Simulation summary

crystal, symmetry, case, theory, remark, result, observed
strontium pyrotantalate, Cmc2₁, -, r2SCAN, -, hole self-trapping energy 0.74 eV; energy of the self-trapped hole level above the valence band maximum 2.38 eV, -
RbKCuVSe4, P2/c, -, r2SCAN+rVV10, -, Wulff shape elongation 1.81; flatness of the equilibrium crystal habit 1.67; relative area of the most exposed facet family in the Wulff construction 58 %; area-weighted mean surface energy from the Wulff construction 0.35 J/m^2; E_f of a 5 nm nanoparticle -0.926 eV atom⁻¹; sphericity of the Wulff shape 0.81, -
normal spinel Mg2TiO4, Fd-3m, -, r2SCAN, -, bulk modulus 167 GPa, "bulk modulus 152 GPa (cubic inverse spinel, ultrasonic measurements)"
NaLi₃WO₅, P1̄, -, HSE06, -, "theoretical smallest direct band-gap energy E_g,dir 5.12 eV", -
Sr₇Cu₂₄ZnO₃₂, Pmm2, -, "a learned potential, on a structure that the potential relaxed and DFT didn't", -, "equilibrium volume V_0 from ML force field relaxation only (no DFT relaxation) 12.95 Å3/atom; ΔE_f with both energy and relaxation from an ML potential instead of DFT -1.267 eV atom⁻¹; MLP-predicted formation energy with respect to competing phases for a structure relaxed by the MLP only, without DFT 60 meV per atom", -
MoAs₂Te₂, P3m1, -, optB86b-vdW, -, theoretical band gap 0.4 eV, -
Ta₂FeCoSiSb (021) surface, Pmn2₁, nonmagnetic calculation, r2SCAN+rVV10, may be polar, surface energy 2.6 J/m^2, -
Zr₂Ni₆Rh, C2/m, -, r2SCAN, -, formation enthalpy -0.4 eV atom⁻¹, -
La₂CoN₂, I4/mmm, -, r2SCAN, the magnetic order is undecided, largest atomic magnetic moment 1.50 μ_B; magnetic polarization J 0.00 T; abs(P(E_F)) 0.00 %; energy gain of the FM state over the most stable alternative spin configuration -1 meV per magnetic atom, -
Bi₆RhThO₈(NO₃)₈ (201) surface, Cm, -, r2SCAN+rVV10, perhaps lowered by a distortion, surface energy 0.4 J/m^2, -
Na₃Ca₁₂Bi₄Se₃Br₉ (210) surface, Pm3̄n, -, r2SCAN, may be polar, surface energy 0.5 J/m^2, -
Y₃BiO₇, Cmcm, -, HSE06, -, "theoretical smallest direct band-gap energy E_g,dir 3.12 eV", -
Zr₂Ir (100) surface, I4/mcm, -, r2SCAN, -, surface energy 2.0 J/m^2, -
BiFeS₃, Pcca, -, HSE06, -, theoretical band gap 1.7 eV, -
Ni₃HgN, Pm3̄m, -, r2SCAN, -, atomic volume 11 Å3/atom, -
L12 Mn3Sb, Pm-3m, (111) surface, r2SCAN, "on (111), next to Mn", r²SCAN barrier height ΔE‡ for dissociating adsorbed H₂O 0.70 eV; kinetic barrier to dissociative adsorption of H₂O gas with the r2SCAN meta-GGA 0.33 eV; r2SCAN dissociative adsorption energy of H₂O (adjacent fragments) -2.07 eV; r2SCAN TS energy for H₂O dissociation relative to the gas-phase molecule and clean surface 0.33 eV, -
Ti₂GaGe₃, Pmma, interstitial hydrogen atom, r2SCAN, in a cell of 24 atoms, E_b of one added H atom -0.55 eV; volume occupied by a single inserted H atom 4.2 Å³, -
rock-salt HfC, Fm-3m, dilute Cr solute, r2SCAN, -, heat of solution of chromium on the hafnium sublattice 1.30 eV; Hf-site substitutional solution enthalpy of Cr at solute saturation 1.30 eV; misfit volume of substitutional chromium on the hafnium sublattice -5.1 Å³; binding energy between a vacancy and substitutional chromium on the hafnium site 0.66 eV, -
Ba₂LaIn₅As₆, P3m1, -, r2SCAN, -, ρ_calc 5.66 g/cc; signed distance to the hull of all other phases (positive above) 29 meV per atom; E_coh 3.52 eV atom⁻¹, -
BaLaPd₄GeSi₃, P4/nmm, -, PBEsol, -, atomic volume 19 Å3/atom, -
Fe₆Co₄AuGa, P4/mmm, -, r2SCAN, -, net magnetic moment μ 0.0 μB/atom, -
CuP2O6, C2/c, -, r2SCAN+U+rVV10, -, largest atomic magnetic moment 0.76 μ_B; magnetic polarization J 0.00 T; energy gain of the FM state over the most stable alternative spin configuration -2 meV per magnetic atom, -
CaCoC₂, Cmcm, -, r2SCAN, -, ρ_calc 4.08 g/cc; E_coh 5.60 eV atom⁻¹; N(E_F) 0.309 per eV per atom, -
Cs₂Sc₆GeTe₈, P3̄1m, -, r2SCAN+rVV10, -, formation enthalpy -1.4 eV atom⁻¹, -